Calculated properties

crystal	symmetry	case	experiment	method	remark	result
double perovskite ZnUBa₂O₆	-	biaxially strained by +3% in the (001) plane	-	r2SCAN+rVV10	-	energy relative to the unstrained cell 12.56 meV/atom; mean in-plane stress, positive in tension 4.282 GPa
BeCd₆Se₇ (beryllium cadmium selenide)	R3, rhombohedral	-	-	optPBE-vdW	-	volume 27.9 Å³/atom
BaSrSc₄O₈ (barium strontium scandium oxide)	F4̄3m, cubic	-	-	RPA@r2SCAN	-	formation energy -3.55 eV/atom
Mn-Ir compound Mn₃Ir	Pm3̄n, cubic	-	-	MACE-MPA-0 (machine-learned potential)	not the ground state	lowest optical phonon at the zone centre (negative if imaginary) 89.15 cm⁻¹
beta-chromium orthophosphate	Cmcm, orthorhombic	spins antiparallel between neighbouring (110) planes	-	mBJ	-	magnetic moment 0.00 μB/atom
CsRbPdC2	P3m1	-	-	HSE	-	formation energy -0.04 eV/atom
Cu-Fe-Ni compound CuFeNi₄	Pmmm, orthorhombic	-	-	GGA-PBEsol	-	formation energy 0.00 eV/atom
GaIn₃P₂As₂	Cmm2, orthorhombic	-	-	PET-MAD-S 1.6+D3(BJ) (machine-learned potential)	-	volume 25.2 Å³/atom
Zr₅Te₄ (zirconium telluride)	I4/m, tetragonal	-	volume = 24.74 Å³/atom (293 K, diffraction)	GGA-PBEsol	-	volume 24.3 Å³/atom
CsAuS2O8	P-1	-	-	AK13	doubtful	hole mass (harmonic mean over directions) 3.740 m_e
Ti-Mo compound TiMo₅	P3̄m1, trigonal	-	-	LDA (VWN)	-	calculated band gap 0.00 eV
La₂NiSb (lanthanum nickel antimonide)	Pnma, orthorhombic	uniaxial strain ε = +2% along [001]	-	GGA-PBEsol	-	volume 26.7 Å³/atom
Ni-Co compound Ni₂Co₇	Immm, orthorhombic	-	-	r²SCAN	-	volume 10.7 Å³/atom
ZrMnIr	Imma	+1.5% biaxial strain in the (001) plane	-	GGA-PBEsol	-	lattice constant a 4.936 Å; lattice constant b 5.385 Å; lattice constant c 7.090 Å; density 11.93 g/cm³; mean distance to the nearest neighbour 2.641 Å; shortest distance from Ir to its first shell of neighbours 2.545 Å
TiZr₂C₂ (titanium zirconium carbide)	Immm, orthorhombic	-	-	GGA-PBEsol	-	bulk modulus 173 GPa
Zn₆SSe₂Te₃	Pm, monoclinic	-	-	PET-OMAD-S (machine-learned potential)	-	formation energy -0.53 eV/atom